DFT results

Formula, Space group, System, Functional, Remark, Result, experiment
ordered Al0.25Ga0.75OF, "P-6m2, No. 187", -, vdW-DF2, -, formation enthalpy -2.58 eV per atom, -
AlRbSe2, "R-3m, No. 166", -, SCAN, -, directionally averaged hole effective mass (harmonic mean) 0.565 m0, -
Li4RaSb2, R-3m, -, DFT (PBEsol), without LO-TO splitting, highest-frequency Γ mode without LO–TO splitting 364 cm-1, -
MoO3 (molybdenum trioxide), "P63, No. 173", "(10-10) biaxial strain, ε = -2.4%", DFT (r2SCAN), -, strain energy Es 8.642 meV atom⁻¹; mean biaxial stress (tension positive) -4.867 GPa, -
Al2Mg2Te4Se, "P-3m1, No. 164", -0.5% uniaxial strain parallel to [1-100], PBEsol+D3(BJ), -, calculated minimum direct energy gap 0.888 eV, -
ICl, Cmcm, -, HSE06+D3, -, mean atomic volume 38.8 Å3/atom, ICl (P21/c): volume = 35.72 Å³/atom (diffraction)
trigonal selenium, -, -, MACE-MPA-0+D3(BJ) (machine-learned potential), -, mean atomic volume 28.7 Å3/atom, volume = 26.10 Å³/atom (diffraction)
Po3Se4S2, P1, -, HSE06+D3(BJ), doubtful, electron effective mass 0.19 m0, -